Calculated properties

* MgCu2 [I4/mmm]: PBE+D3 N(E) within ~0.2 eV of E<sub>F</sub> 0.332 states/eV per atom, mean Fermi speed 9.991 10⁵ m/s
* CuMoP<sub>2</sub>S<sub>6</sub> [C2, monoclinic]: DFT-LDA max. atomic spin moment m<sub>s</sub> 2.153 Bohr magnetons
* ordered InP<sub>0.5</sub>As<sub>0.5</sub> [P-4m2, tetragonal], ε<sub>biax</sub> = +1% in the (001) plane: PBE+D3(BJ) (remark: doubtful: the gap is so narrow that the bands may be crossed or inverted) computed lowest direct band-gap energy E<sub>dir</sub> 0.016 eV
* NaAgSe [P4/nmm, tetragonal]: PET-MAD-S 1.6 (machine-learned potential) incompressibility 38 GPa
* ScBi<sub>2</sub>AlO<sub>6</sub> [R3, rhombohedral], ε<sub>biax</sub> = +1% in the (0001) plane: AM05 computed lowest direct band-gap energy E<sub>dir</sub> 3.019 eV
* Cu<sub>8</sub>O<sub>2</sub>SeS [F-43m, cubic], ε<sub>biax</sub> = -3% in the (001) plane, all other strains zero: DFT (PBEsol) mean nearest-neighbour distance 1.854 Å, shortest O–neighbor distance in the first coordination shell 1.777 Å, maximum first-shell O–neighbour separation r<sub>max</sub> 1.828 Å
* Rb2AgSb [Cmcm], +1.6% biaxial strain in the (100) plane: DFT-LDA electron effective mass m* 0.21 m₀
* NiCu2 [I4/mmm]: DFT (PBE) (remark: doubtful) N(E) within ~0.2 eV of E<sub>F</sub> 0.664 states/eV per atom
* ZrTe<sub>5</sub> (zirconium pentatelluride) [Cmcm, orthorhombic], ε_[100] = +2%, uniaxial: PBE+D3(BJ) a-axis length 4.052 Å, b lattice parameter 14.28 Å, c lattice constant 13.48 Å, mass density 6.208 g/cm^3, mean nearest-neighbour distance 2.902 Å, shortest Te–neighbor distance in the first coordination shell 2.792 Å; vs experiment: ZrTe5 (orthorhombic Cmcm): a = 3.98, b = 14.5, c = 13.72 Å (earlier experimental structure determination, on the paper's own axes); unstrained ZrTe5 (Cmcm): density = 6.102 g/cm³ (X-ray lattice constants)
* ScNbSe<sub>2</sub>Te<sub>2</sub> [P-6m2, hexagonal]: PBE+D3(BJ) computed bandgap 0.00 eV
* HfTi<sub>2</sub>VO<sub>8</sub> [Pmmm, orthorhombic], ε_[001] = -1%, uniaxial: DFT (PBEsol) maximum first-shell O–neighbour separation r<sub>max</sub> 2.054 Å, average lateral strain 0.134 %
* PdTi [Pm-3m, cubic], same cell size and shape as CoTi: EAM (force field) C11 276.8 GPa, C12 292.8 GPa, C44 135.7 GPa